[HSE] Cs2ZnS2 (Ibam), substitutional Rb impurity at the Cs site, substituted fraction x = 1/12: theoretical widest gap near the Fermi level = 3.648 eV, theoretical gap between filled and empty levels = 3.648 eV
[GGA-PBEsol] Rb2Cu2Mn2Te3S (C2) (remark: not the ground state): formation energy = -0.47 eV/atom
[HSEsol+SOC] Zr2CuZn6 (0001) (P-3m1), 11.0 Å slab: work function = 4.47 eV
[r²SCAN] Ba2Ag2AsSb (Amm2): lattice constant a = 9.160 Å, lattice constant b = 4.752 Å, lattice constant c = 8.230 Å, density = 6.370 g/cm³, mean distance to the nearest neighbour = 3.002 Å, mean distance from Ba to its 12 nearest neighbours = 3.574 Å
[GGA-PBEsol] TiNb3Ga2, (010) film, about 13 Å thick (on the ordered crystal's own axes), with In for the outermost Ga: work function = 4.48 eV
[vdW-DF2] Ti2TaRu6Al3 (P-3m1), (10-10) surface, 7.4 Å film (remark: doubtful: it includes the strain energy of another functional's geometry): surface energy = 2.15 J/m2
[r2SCAN+SOC] PtTe5 (P2/m) (remark: doubtful: it includes the strain energy of another functional's geometry): formation energy = -0.16 eV/atom
[r²SCAN] Ta2Mn (001) (I4/mmm), 19.3 Å slab: density of states within about 0.2 eV of the Fermi level = 0.578 states/eV per atom
[BEEF-vdW] MnCuGa (10-10) (P6_3/mmc), 10.6 Å slab: magnetic moment = 1.11 μB/atom
[r²SCAN] orthorhombic CZSiS, substitutional I impurity at the S site (site 2 of 3), substituted fraction x = 1/16: net spin moment of the cell = 1 μB, largest spin moment on one atom = 0.251 μB
[r²SCAN] Ba3LaO4 (100) (I4/mmm), 10.7 Å slab: surface energy = 0.37 J/m2
[HSE12s] anticotunnite dilithium oxide (001), 14.6 Å slab: theoretical band gap = 4.06 eV [experimental value: bulk Li2O (Fm-3m): optical gap 6.6 eV (optical absorption)]